Crystal; Symmetry; System; Theory; Remark; Result; measured
MoTaSe4; P-6m2; -; PBE+D3(BJ); -; "elastic stiffness constant C33 66.01 GPa; elastic stiffness constant C44 15.52 GPa; isotropically averaged Drude plasma energy 2.007 eV; Drude ħω_p (ab-plane component) 2.400 eV; c-axis unscreened plasma energy 0.753 eV; bulk resistivity × MFP, directional mean 31.77 10⁻¹⁶ Ω m²"; -
W3Ti; C2/m; -; r2SCAN; -; DOS near EF (about ±0.2 eV) 0.688 states/eV per atom; -
Si3Ge5; Cm; +1% equibiaxial strain in (001); r2SCAN; -; volume per atom 22.0 Å³ per atom; -
Zn3MgO4; I-42m; -1.5% equibiaxial strain in (001); PBEsol; -; lattice strain perpendicular to the (001) planes 2.248 %; -
Ta2SiN; P4/mmm; -; PBEsol; -; volume per atom 13.6 Å³ per atom; -
Ge2Sb2Se2Te3; Cm; -; TPSS; doubtful: it includes the strain energy of another functional's geometry; formation energy per atom -0.12 eV/atom; -
PtCo2Ir; C2/m; -; PBEsol; -; "DOS near EF (about ±0.2 eV) 1.284 states/eV per atom; Fermi velocity averaged over the Fermi surface 3.124 10⁵ m/s; electron spin polarization in an energy window around EF -25.98 %; maximum local spin moment 1.727 μB"; -
Nowotny–Juza CdLiP; -; -; PBE+D3; -; hole conductivity effective mass (directional harmonic mean) 0.167 m_e; -
Co2FeCrP2; P-62m; -; PET-OMat-S (machine-learned potential); -; "Voigt–Reuss–Hill shear modulus 107.7 GPa; modulus of elasticity (Hill average) 270.6 GPa; elastic stiffness constant C11 324.0 GPa; elastic stiffness constant C12 112.2 GPa; elastic stiffness constant C13 119.1 GPa; elastic stiffness constant C33 322.1 GPa"; -
PdIrGe2; P21; -; PET-OMat-S (machine-learned potential); -; "Voigt–Reuss–Hill shear modulus 36.90 GPa; modulus of elasticity (Hill average) 102.3 GPa; Poisson's ratio (Voigt–Reuss–Hill average) 0.387; polycrystalline longitudinal sound velocity 4.099 km s⁻¹; transverse sound velocity vt of the polycrystalline aggregate 1.761 km s⁻¹; Debye temperature from elastic constants 237.7 K"; -
In2YAl3N6; Cm; +1% biaxial strain in the (001) plane; PBEsol; -; average electron effective mass 0.20 m_e; -
MgS; P63mc; -; PBE; -; low-frequency dielectric constant 6.7; MgS (rock salt, Fm-3m): static permittivity = 11
GaZnPtCa; R3m; -; PET-OMAD-S (machine-learned potential); -; "elastic stiffness constant C44 21.26 GPa; Poisson's ratio (Voigt–Reuss–Hill average) 0.319; polycrystalline longitudinal sound velocity 3.616 km s⁻¹; transverse sound velocity vt of the polycrystalline aggregate 1.865 km s⁻¹; Debye temperature from elastic constants 228.4 K"; -
GaInMg; I-4m2; -; PBE+D3(BJ); -; "DOS near EF (about ±0.2 eV) 0.440 states/eV per atom; Fermi velocity averaged over the Fermi surface 12.32 10⁵ m/s"; -
1T-NiTe2; P-3m1; -; PBE+D3(BJ); -; "DOS near EF (about ±0.2 eV) 0.526 states/eV per atom; Fermi velocity averaged over the Fermi surface 6.304 10⁵ m/s"; -
PbEuSeTe; R3m; -1.5% equibiaxial strain in (0001); SevenNet-0 (machine-learned potential); -; "strain-induced change in total energy 2.318 meV atom⁻¹; average in-plane normal stress (+ tensile, − compressive) -0.769 GPa"; -
AlVSe4; I-4; -; PET-OMat-S (machine-learned potential); -; elastic stiffness constant C44 10.71 GPa; -
bcc Ta; -; -; PBE; -; bulk modulus K 196 GPa; bulk modulus = 196.3 GPa (bcc, polycrystal, 298 K)
MnCo3Ni; R3m; at 2 GPa; PBEsol; -; "DOS near EF (about ±0.2 eV) 1.325 states/eV per atom; electron spin polarization in an energy window around EF -23.61 %; maximum local spin moment 1.549 μB"; -
Cu2WS2Se2; P2; +1.5% uniaxial strain along [010]; rev-vdW-DF2; -; volume per atom 22.9 Å³ per atom; -
Mo2S3Se; P3m1; +3.6% uniaxial strain along [11-20]; LDA (VWN); -; computed band-gap energy 0.51 eV; Mo2S3Se (alloy, P63/mmc): optical gap = 1.79 eV (1 layer, photoluminescence)
GaInAs2; P3m1; +0.8% equibiaxial strain in (0001); vdW-DF; -; computed band-gap energy 0.00 eV; Ga0.5In0.5As (alloy): band gap = 0.8 eV (polycrystal, 100 K, direct, n = 5e16 to 2.5e18 cm-3, photoconductivity)
AgBGe; P63/mmc; -; LDA; -; computed band-gap energy 0.00 eV; -
Al5InAs6; P3m1; -; PBE0; -; computed lowest direct bandgap 2.611 eV; -